Fe3Al (Fm-3m), +2% biaxial strain in the (001) plane; PBEsol; V/N: 11 Å3/atom
NiSi (C2/m); HSE06; V/N: 12 Å3/atom; vs experiment: NiSi (Pnma): volume 12.09 Å³/atom (diffraction)
HfRhPtIn (I$\bar{4}$m2); PBEsol; V/N: 17 Å3/atom
Pd$_4$ZnGaP (P4/mmm); r2SCAN+D3(BJ); V/N: 14 Å3/atom